{"compound": "SrBaF2Cl2", "space_group": "Imma", "method": "r2SCAN+D4", "calculated Eg [eV]": 6.22}
{"compound": "B1 AgCl", "system": "using the NaCl cell parameters", "method": "PBE", "mean electronic dielectric constant ε∞": 4.840, "n∞ (orientational average)": 2.200, "refractive index difference ne − no": 0.000, "experiment": "unstrained AgCl (NaCl type, Fm-3m): electronic permittivity = 4.01; unstrained AgCl (chlorargyrite, Fm-3m): refractive index = 2.07 (at 589 nm, cubic)"}
{"compound": "AuSbAsI", "space_group": "R3m", "method": "PET-MAD-S 1.6 (machine-learned potential)", "remark": "without LO-TO splitting", "highest Γ-point phonon frequency [1/cm]": 181}
{"compound": "alpha-LiH2N", "space_group": "I-4", "method": "PBEsol", "static εr": 6.6}
{"compound": "GaNi4V4Si3", "space_group": "P-43m", "method": "PBE", "net magnetization [Bohr magnetons per atom]": 0.22}
{"compound": "YCl3", "space_group": "P63/m", "system": "uniaxially strained by -2.4% along [0001]", "method": "PBEsol", "volume [Å3/atom]": 23.1, "experiment": "unstrained YCl3 (C2/m): volume = 31.05 Å³/atom (diffraction)"}
{"compound": "inverse perovskite BaLiF3", "method": "PBEsol", "static εr": 15.0, "experiment": "static permittivity = 11.71 (cubic)"}
{"compound": "Mg3Zn5O8", "space_group": "Pm", "method": "r²SCAN", "hole effective mass (harmonic mean over directions) [m_0]": 0.958}
{"compound": "Ni4CdZnO8", "space_group": "F-43m", "system": "FM", "method": "PBEsol", "volume [Å3/atom]": 10.2}
{"compound": "Ni2PdCoGe4", "space_group": "Pm", "system": "uniaxially strained by -1.5% along [100]", "method": "PBEsol", "volume [Å3/atom]": 13.6}
{"compound": "Mg7SeTe6", "space_group": "R-3m", "system": "(0001) biaxial strain, ε = -1.2%", "method": "PBE", "hole effective mass (harmonic mean over directions) [m_0]": 0.357, "strain-induced change in total energy [meV atom⁻¹]": 2.416, "direction-averaged in-plane stress σip (positive for tension) [GPa]": -1.259}
{"compound": "LaLuTa2O8", "space_group": "P2", "method": "HSE06@PBE", "calculated Eg [eV]": 5.96}
{"compound": "BaSrTi2O6", "space_group": "Fm-3m", "system": "-3% uniaxial strain along [111]", "method": "PBE", "electron effective mass m* [m_0]": 0.53}
{"compound": "CuGe2N3", "space_group": "Cmc21", "system": "(001) biaxial strain, ε = -0.8%", "method": "PBE", "cell parameter a [Å]": 9.537, "unit-cell edge length b [Å]": 5.510, "cell length c [Å]": 5.265, "theoretical density [g/cm³]": 6.022, "mean nearest-neighbour (NN) spacing [Å]": 1.891, "min. Cu–1NN distance [Å]": 2.030}
{"compound": "WNbO4", "space_group": "Cmmm", "system": "(100) biaxial strain, ε = -2.4%", "method": "LDA", "volume [Å3/atom]": 10.7}
{"compound": "SnSi5C6", "space_group": "P3m1", "system": "+3% uniaxial strain along [11-20], other dimensions held", "method": "GFN1-xTB (tight binding)", "electron effective mass m* [m_0]": 0.79}